Calculated properties

SnGe in P63/mmc, (10-10) surface, 11.2 Å film, hydrogen-capped
functional: hybrid DFT (HSE06)
computed energy band gap: 1.0 eV

PdGa3Sn in P21/m, (010) surface, 7.8 Å film
functional: hybrid DFT (HSE06)
computed energy band gap: 0.0 eV

GaAl<sub>2</sub>N<sub>3</sub> in I-4m2, (100) slab, 9.4 Å thick layer
functional: hybrid DFT (HSE06)
computed energy band gap: 3.5 eV
observed: GaAl2N3 (alloy, P63mc): band gap = 4.87 eV (film, optical transmittance and reflectance)

Ti<sub>3</sub>Ni, thin film exposing the (001) face, roughly 8 Å in thickness, outermost Ni sites occupied by Fe
functional: hybrid DFT (HSE06)
computed energy band gap: 0.0 eV

SnGeO3 in P21/c, sheet, 2 layers
functional: HSEsol+SOC
computed energy band gap: 3.1 eV

Fr3OI in P63/mmc
functional: hybrid DFT (HSE06)
computed energy band gap: 2.3 eV

LaLu<sub>5</sub>IrTe<sub>2</sub> in Amm2
functional: optPBE-vdW
computed energy band gap: 0.0 eV

TaAuAl in P4/nmm
functional: HSE12s
computed energy band gap: 0.0 eV